Computed values

compound & space group & case & method & cell volume per atom [Å³/atom] & experiment \\
\hline
3C-Ag & - & - & DFT-LDA & 16 & volume 17.06 Å³/atom (diffraction) \\
Mn3Co6Ga2Sn & P-3m1 & - & MACE-MPA-0 (machine-learned potential) & 12 & - \\
Cd$_{2}$BiCl & R3m & - & DFT (PBEsol) & 34 & - \\
Ti$_{2}$CN & R$\bar{3}$m & - & DFT (PBEsol) & 10 & - \\
PbSi2N4 & Cc & - & DFT (PBEsol) & 12 & - \\
Sn4S5Se3 & R3m & +0.8% biaxial strain in the (0001) plane & MACE-MPA-0 (machine-learned potential) & 26 & - \\
Pd$_{4}$In & P$\bar{6}$m2 & - & DFT (PBEsol) & 16 & - \\
ordered Si$_{1.5}$Ge$_{0.5}$C & P3m1 & at 4 GPa & GFN1-xTB (tight binding) & 15 & - \\
Ca$_{2}$ZnO$_{3}$ & Immm & +3.6% biaxial strain in the (001) plane & DFT (PBEsol) & 13 & - \\
ordered Ge$_{0.75}$Si$_{0.25}$O$_{2}$ & C2/m & - & CHGNet 0.3.0 (machine-learned potential) & 9 & - \\
Cr$_{4}$GaAlC$_{2}$ & P$\bar{6}$m2 & +1% biaxial strain in the (0001) plane & PET-MAD-S 1.6 (machine-learned potential) & 11 & - \\
NaCl-type VH & - & - & DFT-LDA & 7 & - \\